{"formula": "CrB-type VB", "sg": "Cmcm", "xc": "DFT (PBEsol)", "average volume per atom [Å³/atom]": 8.9, "experimental value": "volume 9.43 Å³/atom (diffraction)"}